We ran r²SCAN on Be2B7N7Te2 [P3] and found that its net magnetization is 0.00 μB per atom.

We ran HSE06 on Na3Li8CuAl12O24 [R-3m] and found that its net magnetization is 0.00 μB per atom.

When Mg3(SO4)2(SeO4) [I41/amd] is calculated with r²SCAN, the net magnetization is 0.00 μB per atom.

We ran r²SCAN on Heusler Co2HfSn [Fm-3m] and found that its net magnetization is 0.50 μB per atom. When Co2HfSn (Fm-3m) is measured, the saturation moment per atom is 0.3875 μB.

When Ni2Ir3Zn3 [Amm2] is calculated with r²SCAN (remark: the magnetic order is undecided), the net magnetization is 0.08 μB per atom.

We ran r²SCANh on cubic SrSnO3 [Pm-3m] and found that its net magnetization is 0.00 μB per atom.

We ran r²SCAN+rVV10 on Li4Rh4Pd4Pt4Ge3Si3 [C2/m] and found that its net magnetization is 0.00 μB per atom.

When RuTeS [Pca2_1] is calculated with r²SCAN+rVV10, the net magnetization is 0.00 μB per atom.

We ran r²SCAN+rVV10 on cubic TiS2 [Fd-3m] and found that its net magnetization is 0.00 μB per atom.

When Mg3Pt6HgGa2 [P4/mmm] is calculated with r²SCAN, the net magnetization is 0.00 μB per atom.

We ran r²SCAN on Sr3Rh2 [R-3] and found that its net magnetization is 0.08 μB per atom.

We ran r²SCAN on Ba2WO5 [Pnma] and found that its net magnetization is 0.00 μB per atom.

When MnRh2Hg [P2_1/m] is calculated with r²SCAN, the net magnetization is 0.00 μB per atom.

We ran r²SCAN on LiCu2O4 [Fd-3m] and found that its net magnetization is 0.43 μB per atom.

We ran r²SCAN on LiAu3Ti2O6 [C2/m] and found that its net magnetization is 0.00 μB per atom.

We ran r²SCAN+D4 on SbAs7S6 [Pm] and found that its net magnetization is 0.00 μB per atom.